First-principles data

Formula & Space group & Case & Method & Result & measured \\
\hline
SnIBr$_{2}$ & C2/m & -2% biaxial strain in the (001) plane & MACE-MPA-0+D3(BJ) (machine-learned potential) & cell volume per atom 41.4 Å³/atom & - \\
Pb$_{2}$GeHgTe$_{4}$ & Cmmm & - & TM & density of states within about 0.2 eV of the Fermi energy 0.336 states/eV per atom & - \\
Cs$_{3}$K$_{2}$AuP$_{2}$ & R$\bar{3}$m & - & hybrid DFT (HSE06) & calculated smallest valence-to-conduction band gap at the same k-point 2.017 eV & - \\
TaRu$_{2}$Al$_{2}$Ge & I4/mmm & - & DFT (r2SCAN) & calculated energy band gap 0.00 eV & - \\
Ti$_{2}$Ag$_{3}$ & Cmcm & - & PBEsol+DMFT & calculated energy band gap 0.00 eV & - \\
Ba$_{2}$MgSe$_{2}$F$_{2}$ & P$\bar{4}$m2 & - & SevenNet-0+D3(BJ) (machine-learned potential) & shear modulus (VRH average) 23.15 GPa; VRH-averaged elastic modulus E 59.94 GPa; elastic tensor component C$_{11}$ 86.90 GPa; elastic tensor component C$_{12}$ 25.48 GPa; elastic tensor component C$_{13}$ 36.91 GPa; elastic tensor component C$_{33}$ 66.45 GPa & - \\
yavapaiite-type SrGeP$_{2}$O$_{8}$ & C2/m & - & MACE-MPA-0 (machine-learned potential) & shear modulus (VRH average) 51.92 GPa; VRH-averaged elastic modulus E 127.1 GPa; Voigt-Reuss-Hill Poisson ratio ν$_{VRH}$ 0.224; longitudinal wave speed c$_{L}$ in a polycrystal 6.217 km s⁻¹; polycrystalline transverse sound velocity 3.708 km s⁻¹; elastic-constant Debye temperature T$_{D}$ 521.9 K & - \\
CsCrS2 & Immm & - & WC & magnetization M 0.75 μ_B/atom & - \\
Mn$_{2}$Ru$_{3}$Pt$_{2}$Ni$_{3}$ & P4/mmm & - & DFT-LDA & density of states within about 0.2 eV of the Fermi energy 1.319 states/eV per atom; spin polarization P close to the Fermi level 2.45 %; max. atomic spin moment m$_{s}$ 2.131 μB & - \\
rhombohedral diarsenic tritelluride & - & - & HSE06+D3 & cell volume per atom 27.4 Å³/atom & As2Te3 (C2/m): volume = 28.47 Å³/atom (diffraction) \\
BaNiGe$_{3}$ & I4mm & - & SOGGA11 & cell volume per atom 21.1 Å³/atom & - \\
C4H6N6S3 & C2/c & - & HSE06+D3 & average first-shell bond length around the S site 1.476 angstrom & - \\